formula  space group  case  functional  remark  result  experiment
trigonal AlGeHSr  P3m1  (11-20) facet  r2SCAN+rVV10  -  ionization potential (IP) 4.11 eV  -
monoclinic barium bismuthate  C2/m  neutral oxygen vacancy  r²SCAN  -  change in net magnetic moment per vacancy 0.00 Bohr magnetons  -
cubic As4SiSr4  P-43n  -  r2SCAN+rVV10  -  magnetic moment per atom 0.00 μB/atom  -
α-LiAlO2  R-3m  -  HSE  -  calculated minimum direct band gap 8.57 eV; calculated density 3.43 g cm⁻³; decomposition energy ΔEd (compound minus competing phases) -81 meV atom⁻¹  density 3.41 g/cm³ (α)
Mn5GeSi2  Cmcm  (110) surface  r2SCAN+rVV10  -  surface energy 2.03 J/m2  -
rhombohedral Cd3In2Se6  R3  -  r2SCAN+rVV10  -  magnetic moment per atom 0.00 μB/atom  -
monoclinic GeRb2Se3  C2/m  -  r2SCAN+rVV10  -  magnetic moment per atom 0.00 μB/atom  -
monoclinic BaBi2Pd2  P2_1/m  (100) facet  r²SCAN  -  work function Φ 3.73 eV  -
orthorhombic KLiO  Cmce  -  PBE0  -  calculated Eg 4.74 eV  -
orthorhombic Mn2Pb3Rh  Cmmm  -  r²SCAN  -  calculated density 10.42 g cm⁻³; decomposition energy ΔEd (compound minus competing phases) 179 meV atom⁻¹; crystal binding energy relative to isolated atoms 3.40 eV per atom; Fermi-level density of states 0.35 per eV per atom  -
rock-salt magnesia  -  zinc interstitial  the study of a defect (r2SCAN, against HSE06's band edges)  -  formation energy of the defect with the Fermi level at mid-gap, under growth conditions that favour it 7.39 eV; energy to form the interstitial from its elemental reservoir at a mid-gap Fermi level 7.39 eV  -
rhombohedral HfN4Ti3  R-3m  -  r²SCAN  -  formation enthalpy -1.92 eV per atom  -
cubic OZn2Zr3  P4_132  -  r²SCAN  -  elongation of the equilibrium crystal shape 1; flatness of the crystal's equilibrium form 1; proportion of the equilibrium particle surface occupied by the dominant facet type 40 %; weighted surface energy γ̄ (Wulff shape) 1.686 J/m2; E_f of a 5 nm nanoparticle -0.924 eV per atom; equilibrium crystal shape (ECS) sphericity Ψ 0.99  -
BaCu5P3  Cmcm  -  r²SCAN  -  calculated Eg 0.00 eV  -
tetragonal CrIr4V3  P4/mmm  (201) facet  r²SCAN  on (201), O next to V, H to Ir and V  dissociation barrier of adsorbed H2O (r2SCAN) 0.33 eV; DFT-r2SCAN transition-state energy for bond cleavage in H2O -0.702 eV  -
monoclinic sodium nickelate  -  -  GGA-PBEsol  -  bulk modulus B0 123 GPa  bulk modulus 119.6 GPa (monoclinic Jahn-Teller distorted layered, 290 K, high-pressure neutron powder diffraction)
trigonal LiScSeTe  P3m1  -  r2SCAN+rVV10  -  bulk modulus B0 42 GPa  -
post-perovskite CaO3Pt  -  -  r²SCAN  -  modulus of rigidity 81 GPa; tensile modulus 209 GPa  -
orthorhombic Sc5Te2  Cmcm  (151) facet  r2SCAN+rVV10  -  work function Φ 3.34 eV  -
triclinic LaLuO24P4S2Ta2  P1  -  HSE  -  volume per atom 15.6 Å³/atom  -
ThMn3Al2  Cmmm  (110) surface  r²SCAN  -  molecular N2 adsorption energy (DFT, r2SCAN) -0.49 eV  -
trigonal CuS8Zr4  P3m1  -  r²SCAN  -  calculated density 4.04 g cm⁻³; decomposition energy ΔEd (compound minus competing phases) 26 meV atom⁻¹; crystal binding energy relative to isolated atoms 5.51 eV per atom; Fermi-level density of states 0.41 per eV per atom  -
orthorhombic AlNa3P2  Ibam  -  HSE  -  calculated Eg 2.20 eV  -
NiAs-type PtSb  P63/mmc  -  r²SCAN  -  volume per atom 20.9 Å³/atom  volume 20.20 Å³/atom (diffraction)